Computed values

r2SCAN meta-GGA run on TaIr4Ge [Cmmm] finished: mean atomic volume = 15.8 Å^3/atom
r2SCAN meta-GGA run on orthorhombic ReB [Pnma] finished: mean atomic volume = 9.9 Å^3/atom
r2SCAN+rVV10 run on orthorhombic CsSc₃O₅ [Pmmm], without spin polarization finished: mean atomic volume = 14.6 Å^3/atom
r2SCAN meta-GGA run on trigonal V₉W₃Au₆C₈ [P31m] finished: mean atomic volume = 12.2 Å^3/atom
r2SCAN meta-GGA run on β-Rb₂C₂O₄ finished: mean atomic volume = 16.1 Å^3/atom [experimental value: volume 16.09 Å³/atom (diffraction)]
HSE06+D3 run on trigonal Al₂GeSe₂ [P3̄m1] finished: mean atomic volume = 23.6 Å^3/atom
r2SCAN meta-GGA run on orthorhombic Ba₂Ac₂GeSe₂S [Pmma] finished: mean atomic volume = 34.2 Å^3/atom
HSE06 hybrid DFT run on cubic Rb₁₂SiTe₃F₁₀ [Im3̄m] finished: mean atomic volume = 27.0 Å^3/atom